compound, symmetry, theory, calculated electronic band gap [eV], expt.
monoclinic Zr2O9As2, "C2/m, monoclinic", r2SCAN, 5.14, -
pyrite-type silicon diarsenide, -, r2SCAN, 0.00, -
triclinic Cs2Al2O9As2, "P-1, triclinic", r2SCAN, 4.79, -
tetragonal PtCa2N2, "I4/mmm, tetragonal", r2SCAN, 0.10, -
tetragonal CoBa3O5, "I4/mcm, tetragonal", r²SCAN+U, 0.98, -
hexagonal ordered TiSb0.5P0.5, "P63/mmc, hexagonal", r2SCAN, 0.00, -
monoclinic ZnCu2SiTeSe3, "Cm, monoclinic", r2SCAN, 0.67, -
monoclinic BaSi7N10, "Pc, monoclinic", r2SCAN, 4.48, -
SrZn2N2, P-3m1, r2SCAN, 0.94, band gap 1.6 eV (powder)
monoclinic SnCrF4, "C2/c, monoclinic", r²SCAN+U, 1.71, -
orthorhombic CdLaCsTe3, "Cmcm, orthorhombic", r²SCAN+rVV10, 2.09, -
Ag3RuO4, P4122, r2SCAN, 0.64, -